AlRuTi$_4$C$_2$ in #187 | DFT-PBEsol | volume 12.9 Å³/atom
GaAlBaSiSe$_6$ in #1 | DFT-r2SCAN | calculated band gap 2.77 eV
Zn$_2$GeSiP$_4$ in #82, fixed Zn$_2$GeSiAs$_4$ cell | DFT-HSE06 | calculated band gap 1.82 eV
CuCNS in #186 | HSE03 | calculated smallest direct gap 3.424 eV; vs observed: CuCNS (rhombohedral beta-CuCNS, R3m): smallest direct gap 3.84 eV (film, UV-vis absorption)
BiCs$_2$OF$_5$ in #107 | DFT-PBEsol | mean electron effective mass 1.23 m_e
Hg2Pb2Te3Se in Fmm2 | DFT-r2SCAN (remark: doubtful: the gap is so narrow that the bands may be inverted) | hole mass (harmonic mean over directions) 0.584 m_e
B2NP in P-4m2, +1% biaxial strain in the (001) plane | DFT-r2SCAN | calculated smallest direct gap 0.712 eV
SrNiSnGe2 in No. 107 | DFT-PBEsol | formation energy -0.48 eV/atom
Be$_4$Se$_3$O in #215 | DFT-PBEsol | mean electron effective mass 0.37 m_e
Cu5Si in R32, on the lattice of Cu5Ge | DFT-HSE06 | calculated band gap 0.00 eV
Ag$_2$CuC$_3$N$_3$Se$_2$S in #8 | DFT (LDA) | hole mass (harmonic mean over directions) 0.527 m_e | energy of mixing from CuAg2C3N3S3 and CuAg2C3N3Se3 in the Cm structure 1.383 meV/atom
FeSbAs in #31 | DFT-r2SCAN (remark: without LO-TO splitting) | highest zone-center phonon frequency 311 cm-1
Fe$_7$Co$_2$ in #162 | r2SCAN+SOC | density of states within about 0.2 eV of the Fermi level 1.547 states/eV per atom
CdB in #166 | DFT-PBEsol | volume 13.2 Å³/atom
Al2AsSb in P-4m2 | PET-OMAD-S (machine-learned potential) | volume 25.9 Å³/atom
In3GaSe4 in R3m, -1.5% biaxial strain in the (0001) plane | r2SCAN+D3(BJ) | volume 27.7 Å³/atom
NaCsS in #187 | DFT-PBEsol | bulk modulus 21 GPa
GaIn$_3$NSb$_3$ in #160 | PET-MAD-S 1.6 (machine-learned potential) | volume 28.2 Å³/atom
Ge3In2S6 in R3m | DFT-HSE06 | density of states within about 0.4 eV of the Fermi level 0.120 states/eV per atom
Ca$_4$SbCl$_5$ in #71 | DFT-r2SCAN (remark: doubtful) | mean electron effective mass 0.47 m_e
Ta3AsP2 in Fdd2 | PET-MAD-S 1.6 (machine-learned potential) | shear modulus (Hill average) 101.9 GPa | Young's modulus (Hill average) 255.3 GPa | highest zone-centre vibration of the computed cell 393.1 cm⁻¹ | Poisson's ratio (Hill average) 0.253 | longitudinal speed of sound in a polycrystal 5.158 km/s | transverse speed of sound in a polycrystal 2.965 km/s
Rh$_3$Nb$_2$Ta in #123 | DFT-r2SCAN | volume 15.6 Å³/atom
AlGaAg$_2$O$_4$ in #164 | DFT-HSE06 | calculated band gap 2.44 eV
Pd$_2$Ni$_4$Mg$_3$Sb$_3$ in #44 | GAM | calculated band gap 0.00 eV